DFT results

r2SCAN+rVV10 gives LiSbF6 (R-3) a calculated least direct gap of 6.25 eV.
DFT-r2SCAN predicts that RbTaMoO₆ (Ima2, no. 46) has a calculated least direct gap of 3.21 eV.
DFT-HSE06 predicts that Dy2S3 (R-3c) (remark: 4f levels left out) has a calculated least direct gap of 3.62 eV. Measurements on Dy2S3 (γ, Th3P4-defect structure, I-43d) find an optical gap of 3.0 eV (optical absorption edge).
DFT-HSE06 predicts that Ag2BaSiTe4 (I-42m) has a calculated least direct gap of 0.79 eV, a density of 5.71 g/cm³ and an energy above competing phases of -19 meV/atom.
DFT-HSE06 predicts that CsNa₂AuO₂ (Pnnm, no. 58) has a calculated least direct gap of 3.18 eV.
DFT-HSE06 gives BiSiTe3 (P-31m) a calculated least direct gap of 1.26 eV. Experiment gives BiSiTe3 (R-3) a band gap of 0.25 eV (infrared absorption edge).
DFT-HSE06 predicts that ordered CsAuBr₀.₅Cl₂.₅ (Cmmm, no. 65) has a calculated least direct gap of 0.67 eV.
r2SCAN+U predicts that CoV₃O₆ (P1, no. 1) has a calculated least direct gap of 0.52 eV.
DFT-HSE06 gives Li₄MoO₅ (P1̄, no. 2) a calculated least direct gap of 4.26 eV.
HSEsol gives ferroelectric α-K₂ZnBr₄ a calculated least direct gap of 4.94 eV, a density of 3.20 g/cm³ and an energy above competing phases of 13 meV/atom.
DFT-HSE06 predicts that LaSc(BO₃)₂ (C2, no. 5) has a calculated least direct gap of 6.39 eV.
r2SCAN+U predicts that CuMn2F6 (Cmc21) has a calculated least direct gap of 1.51 eV.
DFT-HSE06 gives TaO₂F (P2₁/c, no. 14) a calculated least direct gap of 4.89 eV. Experimentally, TaO2F (perovskite-type with empty A site, Pm-3m) has a band gap of 4.1 eV (powder, diffuse reflectance).
DFT-r2SCAN predicts that RbTlGeTe₄ (I4̄, no. 82) has a calculated least direct gap of 1.17 eV.
DFT-HSE06 gives LuOCl (P4/nmm, no. 129) a calculated least direct gap of 6.56 eV.
DFT-HSE06 gives LiHS (C2) a calculated least direct gap of 5.07 eV.
DFT-HSE06 predicts that HgGaCl₄ (C2/m, no. 12) has a calculated least direct gap of 3.96 eV.
r2SCAN+U predicts that Fe₂TiO₅ (C2/c, no. 15) has a calculated least direct gap of 2.52 eV. Experiment gives Fe2TiO5 (alloy, Cmcm) a smallest direct gap of 2.16 eV (diffuse reflectance).
DFT-HSE06 gives Lu₂NCl₃ (P2₁/m, no. 11) a calculated least direct gap of 4.47 eV, a density of 5.67 g/cm³ and an energy above competing phases of 57 meV/atom.
HSEsol gives Cs₂Cu₂TiS₄ (P4₂/mcm, no. 132) a calculated least direct gap of 2.95 eV, a density of 4.37 g/cm³ and an energy above competing phases of -56 meV/atom.
DFT-HSE06 predicts that CaAg2ZrF8 (I-4) has a calculated least direct gap of 4.38 eV.
r2SCAN+rVV10 gives witherite (BaCO3) (Pnma) a calculated least direct gap of 4.93 eV.
r2SCAN+U gives CoFeO(PO₄) (C2/c, no. 15) a calculated least direct gap of 1.82 eV.
DFT-HSE06 gives CaPoF₆ (Fm3̄m, no. 225) a calculated least direct gap of 6.80 eV, a density of 3.54 g/cm³ and an energy above competing phases of -13 meV/atom.
DFT-r2SCAN gives MgCuAlH6 (P42nm) a calculated least direct gap of 1.98 eV.
r2SCANh predicts that InHf2NbO8 (P1) has a calculated least direct gap of 4.35 eV and a density of 8.32 g/cm³.
DFT-HSE06 predicts that elpasolite Cs2NaLaF6 (Fm-3m) has a calculated least direct gap of 8.97 eV.
DFT-HSE06 gives K₂AgAuCl₆ (C2/m, no. 12) a calculated least direct gap of 1.10 eV.
DFT-HSE06 predicts that NaH₃F₄ (P6₃22, no. 182) has a calculated least direct gap of 9.58 eV.
DFT-HSE06 gives ordered Sr₀.₅Ca₀.₅CO₃ (P2₁, no. 4) a calculated least direct gap of 7.06 eV.
DFT-HSE06 predicts that Mg₂TaN₃ (C2/m, no. 12) has a calculated least direct gap of 2.54 eV.
DFT-r2SCAN predicts that Rb₆Fe₂Ge₅As₇ (Cm, no. 8) has a calculated least direct gap of 0.36 eV.